According to PBE, SrPd2As2 in I4/mmm has a resistivity times mean free path, ρλ (along c) of 10.06 10⁻¹⁶ Ω m². According to PBEsol, cubic perovskite calcium ruthenium trioxide has a formation energy of -1.8 eV/atom. Experimentally, HgTe (zinc blende, F-43m) has a highest zone-centre phonon of 116 cm⁻¹ (film, 1.5 K, resonant Raman scattering). At the revPBE+D3(BJ) level, zincblende mercury(II) telluride (+1.6% uniaxial strain along [001]) (remark: without LO-TO splitting) shows a highest zone-center phonon of 116 cm-1. At the PBE level, BaFe2TiO6 in R3 (+2% uniaxial strain along [0001]) shows a calculated smallest direct gap of 0.841 eV. According to MACE-MPA-0 (machine-learned potential), SrHfO2 in R3m has a shear modulus (Hill average) of 22.94 GPa, a Young's modulus (Hill average) of 62.15 GPa, an elastic constant C11 of 116.4 GPa, an elastic constant C12 of 87.16 GPa, an elastic constant C13 of 23.85 GPa and an elastic constant C33 of 141.8 GPa. According to MACE-MPA-0+D3(BJ) (machine-learned potential), KYHf2O6 in I-42m (remark: without LO-TO splitting) has a highest zone-center phonon of 766 cm-1. Measurements on SiC (R3m) find a volume of 10.36 Å³/atom (diffraction). At the rev-vdW-DF2 level, 4H-carborundum in P6_3mc shows a volume of 10 Å³/atom. According to SevenNet-l3i5 (machine-learned potential), Ti4Si3Ge in P2/m (+1.6% uniaxial strain along [001]) (remark: doubtful) has an energy relative to the unstrained cell of 1.064 meV/atom and a uniaxial stress, positive in tension of 1.488 GPa. At the PBE level, Ga4P2AsSb in R3m shows a density of 4.697 g/cm³, a mean distance to the nearest neighbour of 2.438 Å, a lattice constant a of 4.063 Å, a lattice constant c of 39.87 Å and a mean distance from the Ga site to its 4 nearest neighbours of 2.492 Å. At the PBEsol level, WPt6Al6 in Cm (-3% biaxial strain in the (001) plane) shows a density of states within about 0.4 eV of the Fermi level of 0.438 states/eV per atom. According to SevenNet-0 (machine-learned potential), LaErPAs in R3m (+1.5% uniaxial strain along [0001]) has an energy relative to the unstrained cell of 1.310 meV/atom and a uniaxial stress, positive in tension of 1.083 GPa. At the HSE06 level, a two-dimensional (2D) nanosheet of cadmium difluoride (+3% biaxial strain in its plane) shows an electron affinity of 4.3 eV.